SevenNet-0 (machine-learned potential) run on GeO4Zr (P4/nbm) (remark: without LO-TO splitting) finished: highest-frequency Γ mode without LO–TO splitting = 758 cm^-1; vs measured: GeO4Zr (I41/a): highest zone-centre phonon 802 cm⁻¹ (powder, Raman spectroscopy)
PET-OMat-S (machine-learned potential) run on As4In6PSb (P3m1) (remark: without LO-TO splitting) finished: highest-frequency Γ mode without LO–TO splitting = 290 cm^-1